First-principles data

When ZrSi3C2Ge2 in Cmm2 (at 5 GPa) is calculated with TPSS, the calculated band gap E<sub>g</sub> is 0.00 eV.

We ran DFT (PBE) on Cd<sub>4</sub>Pb<sub>2</sub>SeS<sub>5</sub> in P3m1 and found that its hole effective mass (harmonic mean over directions) is 1.228 mₑ.

When WMoS4 in P-6m2 (+2% biaxial strain in the (0001) plane) is calculated with rev-vdW-DF2, the atomic volume is 18.7 A^3/atom.

We ran DFT (PBE) on HZO in P4/nbm and found that its atomic volume is 11.2 A^3/atom.

We ran SevenNet-0 (machine-learned potential) on SnSiO<sub>4</sub> in Cmmm ((001) biaxial strain, ε = -1%) and found that its atomic volume is 10.1 A^3/atom.

We ran DFT (PBE) on NaCl-type strontium telluride ((001) biaxial strain, ε = -0.8%) and found that its hole effective mass (harmonic mean over directions) is 0.343 mₑ, its ΔE vs. the undeformed cell is 1.635 meV/atom and its average of the two in-plane principal stresses (tension taken as positive) is -0.834 GPa.

When HfTiVN3 in P3m1 is calculated with DFT (r2SCAN) (remark: doubtful: it includes the strain energy of another functional's geometry), the formation energy from the elements is -1.61 eV per atom.

We ran DFT (r2SCAN) on hexagonal silver oxide in P-3m1 ((0001) biaxial strain, ε = +4.5%) and found that its atomic volume is 14.7 A^3/atom. As measured, unstrained Ag2O (Pn-3m) has a volume of 17.50 Å³/atom (diffraction).

We ran LAK on WIr in Pm-3m and found that its average DOS within approximately ±0.2 eV of the Fermi level is 1.529 states/eV per atom and its Fermi-surface average of v<sub>F</sub> is 4.824 10⁵ m/s.

We ran DFT (PBEsol) on wurtzite GaAs in P63mc and found that its atomic volume is 22.7 A^3/atom. Measurements on GaAs (F-43m) find a volume of 22.59 Å³/atom (diffraction).

We ran GFN1-xTB (tight binding) on InGaN<sub>2</sub> in R-3m (at 8 GPa) (remark: without LO-TO splitting) and found that its highest Γ-point phonon frequency is 389 cm-1.

When InAlPSb in R3m is calculated with DFT (PBE), the atomic volume is 28.2 A^3/atom.

When Ge3Si in R-3m (+1.5% biaxial strain in the (0001) plane, other dimensions held) is calculated with DFT (PBE) (remark: without LO-TO splitting), the highest Γ-point phonon frequency is 442 cm-1.

We ran BKS (force field) on silica in P6<sub>2</sub>22 ((0001) biaxial strain, ε = -2%) and found that its ΔE vs. the undeformed cell is 5.465 meV/atom and its average of the two in-plane principal stresses (tension taken as positive) is -3.171 GPa.

When BiSe<sub>3</sub> in P4/mmm is calculated with PBE+D3(BJ), the D<sub>calc</sub> is 7.291 g/cc, the mean nearest-neighbor separation is 2.750 angstrom, the lattice parameter a is 2.995 angstrom, the cell length c is 11.32 angstrom and the avg. NN distance at the Bi site (6 neighbors) is 2.994 angstrom.

When HfNbO4 in I41md, no. 109 is calculated with SevenNet-l3i5 (machine-learned potential) (remark: without LO-TO splitting), the highest Γ-point phonon frequency is 692 cm-1.